compound  space group  system  functional  volume [Å³ per atom]  experimental value
ScGaN2  P-4m2  -  PBE  13.2  -
PbPd3  Pm-3m  -  PBEsol  16.5  volume = 16.16 Å³/atom (diffraction)
B2 CoAl  Pm-3m  -  EAM (force field)  13.1  -
rocksalt PbTe  -  +0.75% isotropic strain within the (001) plane  GFN1-xTB (tight binding)  30.7  unstrained PbTe (Fm-3m): volume = 33.36 Å³/atom (120 K, diffraction)
CsCl-type MgPd  Pm-3m  +1% biaxial strain in the (001) plane  EAM (force field)  17.9  unstrained MgPd (Pm-3m): volume = 15.78 Å³/atom (diffraction)
cubic BAs  F-43m  +1.5% uniaxial strain along [111]  PBE+D3(BJ)  13.7  unstrained BAs (F-43m): volume = 13.63 Å³/atom (diffraction)
L11 CuPt  R-3m  uniaxially strained by +1.5% along [0001]  PBEsol  13.5  -
ZnSe  -  uniaxially strained by +2% along [001]  Stillinger-Weber (force field)  22.9  unstrained ZnSe (F-43m): volume = 22.55 Å³/atom (diffraction)
zircon-type ZrSiO4  -  -  PET-MAD-S 1.6+D3(BJ) (machine-learned potential)  10.9  volume = 10.90 Å³/atom (diffraction)
TiAl  Pnma  -  PBEsol  15.8  -
LaZn  Pm-3m  -  PET-OMat-S (machine-learned potential)  26.6  volume = 26.37 Å³/atom (diffraction)
BaCuAs  P-6m2  -  SevenNet-0 (machine-learned potential)  25.8  -
rocksalt BaO  -  at 6 GPa  rigid-ion Morse (force field)  19.1  -
CaCN2  R-3m  -0.75% isotropic strain within the (0001) plane  PET-MAD-S 1.6 (machine-learned potential)  14.5  unstrained CaCN2 (R-3m): volume = 14.54 Å³/atom (diffraction)
ordered Rb0.5K0.5MgF3  Fm-3m  -  PBE  13.7  -
Ga2Sr  P6/mmm  -  r2SCAN  25.7  -